Nb4CoRh3 (space group Fmm2) was studied in PBEsol+DMFT, where its calculated band gap E_g equals 0.0 eV. Within GGA-PBEsol, the (112̄0) surface plane of Cd₂Mg₂KAs₃ (space group No. 166) (8.8 Å thick layer) is found to have a calculated band gap E_g of 0.9 eV. Within HISS+SOC, the (110) surface plane of AlPt₂Hf₂Sb (space group No. 122) (4.4 Å thick layer) is found to have a calculated band gap E_g of 0.0 eV. Within HSE, Al₂Zr₃Hf (space group No. 164) is found to have a calculated band gap E_g of 0.0 eV. When bulk IrTi3 (A15, Pm-3n) is measured, the band gap is 0 eV (a metal, no gap). Within HSE03, the (010) surface plane of IrTi₃ (space group No. 71) (8.8 Å thick layer) is found to have a calculated band gap E_g of 0.0 eV. Within PBE0, Zn₂HgMgS₄ (space group No. 8) is found to have a calculated band gap E_g of 2.7 eV. A slab model of the (100) surface of Pd₂PtHf (film thickness ca. 10 Å, Miller indices {110} in the underlying tetragonal lattice, Ni substitution at the outermost Pd positions) was studied in GGA-PBEsol, where its calculated band gap E_g equals 0.0 eV. Within r²SCAN, the (100) surface plane of Ni₂PtFe₆ (space group No. 12) (10.5 Å thick layer) is found to have a calculated band gap E_g of 0.0 eV. Within r²SCAN, the (001) surface plane of CdNaAs (space group No. 62) (8.0 Å thick layer) is found to have a calculated band gap E_g of 0.5 eV. The (110) surface plane of AlZnCoRh (space group No. 216) (8.2 Å thick layer) was studied in HSE, where its calculated band gap E_g equals 0.0 eV. The (110) surface plane of Bi₂SnIn₂Ca (space group No. 26) (4.2 Å thick layer) was studied in GGA-PBEsol, where its calculated band gap E_g equals 0.0 eV. The (10-10) surface of NiAs-type CoS (space group P63/mmc) (11.4 Å film) was studied in HISS, where its calculated band gap E_g equals 0.0 eV. Within HSE, Au₈Ge (space group No. 139) is found to have a calculated band gap E_g of 0.0 eV. Within HISS+SOC, a freestanding sheet of CdSbI (space group No. 11) (2-layer stack) is found to have a calculated band gap E_g of 1.0 eV. The (110) surface of Co3Ga2 (space group P4/mmm) (4.0 Å film) was studied in HSE03, where its calculated band gap E_g equals 0.0 eV. Ca₅N₂SeS (space group No. 8) was studied in DD-RSH-CAM, where its calculated band gap E_g equals 2.7 eV. Experimentally, bulk PtYbGe (Pnma) has a band gap of 0 eV (a metal, no gap). The (001) surface plane of PtYbGe (space group No. 62) (14.9 Å thick layer) was studied in HSE, where its calculated band gap E_g equals 0.0 eV. Within DFT-LDA, CoSeBr (space group No. 12) is found to have a calculated band gap E_g of 0.2 eV. SrLiAs (space group No. 62) was studied in B3LYP, where its calculated band gap E_g equals 2.2 eV. Within DFT-LDA, HfBa₂OS₃ (space group No. 71) is found to have a calculated band gap E_g of 1.5 eV. Ga₄AsP₂Bi (space group No. 111) was studied in evGW@r²SCAN, where its calculated band gap E_g equals 0.6 eV. As measured, Fe2O3 (α, corundum type, R-3c) has a band gap of 2.1 eV. Within DFT-LDA, Rh2O3(II)-type Fe2O3 (space group Pbcn) is found to have a calculated band gap E_g of 0.0 eV. Within HSE, Zn₂SiF₈ (space group No. 12) is found to have a calculated band gap E_g of 7.0 eV. CdZn2HgS3Se (space group P1) was studied in r²SCAN, where its calculated band gap E_g equals 1.2 eV. Within WC, the (010) surface plane of La₃PAs₂ (space group No. 71) (12.1 Å thick layer) is found to have a calculated band gap E_g of 0.0 eV. Within HSE12s, the (100) surface plane of Al₅Ni₂TaTi₂ (space group No. 127) (4.3 Å thick layer) is found to have a calculated band gap E_g of 0.0 eV. Within HSE, the (110) surface of HfTiPdCu (space group P4mm) (9.1 Å film) is found to have a calculated band gap E_g of 0.0 eV. Within HSE, Fr2AgAuCl6 (space group I4/mmm) is found to have a calculated band gap E_g of 1.9 eV. Within HSE12s, Pd₂ErSi₂ (space group No. 139) is found to have a calculated band gap E_g of 0.0 eV. GaIrFeTi (space group No. 216) was studied in HSE, where its calculated band gap E_g equals 1.3 eV. Within HSE, the (100) surface plane of AgLi₂NaI₄ (space group No. 121) (16.5 Å thick layer) is found to have a calculated band gap E_g of 3.6 eV. Within HSE, Mg2Cd4Se3S2Te (space group Cm) is found to have a calculated band gap E_g of 1.9 eV.